{"compound": "SnS2", "space_group": "Fd-3m", "system": "(001) face, 10.3 Å film", "method": "LAK", "electron affinity [eV]": 4.85, "measured": "SnS2 (2H polytype, hexagonal layered, P-3m1): electron affinity 4.16 eV (single crystal, (001) face, 300 K, IPES and XPS secondary electron cut-off)"}